Simulation summary

Crystal; Symmetry; System; Theory; ΔHf [eV atom⁻¹]; experiment
KMoCl4; R3, #146; -; r2SCAN meta-GGA; -1.57; -
NaNbO3 (sodium niobium oxide); R3c, #161; -; DFT (PBE); -2.50; NaNbO3 (Pbcm): formation enthalpy -2.7277 eV/atom (298 K)
Ba2Sr5V2O11; I4/mmm, #139; -; r2SCAN+U; -2.96; -
Ni3Pt; R-3m, #166; -; r2SCAN meta-GGA; -0.07; -
Y12Ni3Zn4; R3, #146; -; r2SCAN+rVV10; -0.23; -
CsAlTeSe; Immm; -; r2SCAN meta-GGA; -1.20; -
K2CoO3; Cmme; -; r2SCAN+U; -1.39; -
BaIn2P2; P63/mmc; -; r2SCAN meta-GGA; -0.77; -
LiDyO2; Pnma, #62; -; HSE06 hybrid DFT; -3.04; -
TlAuSe; Cmme, #67; -; r2SCAN+rVV10; -0.24; -
SiCCl2F6; P21, #4; -; r2SCAN+rVV10; -2.26; -
Co3Ni3N2; P321, #150; -; DFT (PBEsol); -0.04; -
ordered Sr0.5Ca0.5Os2As2; Cmmm, #65; -; r2SCAN meta-GGA; -0.38; -
RbK4As2; R-3m, #166; -; r2SCAN+rVV10; -0.47; -
YFeNi; P4/nmm; -; DFT (PBE); -0.03; -
Cu5Fe3Cr2S10; P1, #1; -; r2SCAN meta-GGA; -0.60; -
NbICl3; Imm2, #44; -; r2SCAN+rVV10; -1.31; -
alpha-thorium orthosilicate; -; -; HSE06 hybrid DFT; -3.50; formation enthalpy -2118 kJ/mol (by oxide melt solution calorimetry)
GdCu3S3; P-31m, #162; -; DFT (PBE); -0.87; -
GeH2Cl2; Cmc21, #36; -; rev-vdW-DF2; -0.49; -
TlAlSBr2; P21, #4; -; r2SCAN+rVV10; -1.13; -
half-Heusler TaRhSn; -; -; HSE06 hybrid DFT; -0.66; -
Ta7Fe4Si2C7; I4/mmm, #139; -; r2SCAN meta-GGA; -0.50; -
LaCr2Si2C; P4/mmm; no spin; r2SCAN meta-GGA; -0.35; -
Li2MgBi; Fm-3m, #225; -; r2SCAN meta-GGA; -0.35; -
Li2(H2PO4)2·H2O; P1, #1; -; r2SCAN+D4; -1.79; -
CsNO2 (cesium nitrite); Amm2, #38; -; r2SCANh; -0.96; CsNO2 (cubic, Pm-3m): formation enthalpy -369.4 kJ/mol (298 K)
La3NSe3; Pnma, #62; -; r2SCAN meta-GGA; -2.23; -
CsHoS2; I4/mcm, #140; -; r2SCAN+rVV10; -1.91; -
La3N2Br3; Cmcm, #63; -; DFT (PBE); -1.83; -
K3CuO2; Ibam, #72; -; r2SCAN+rVV10; -1.14; -
Li2MnOSe; P42/mmc, #131; -; r2SCAN meta-GGA; -1.62; -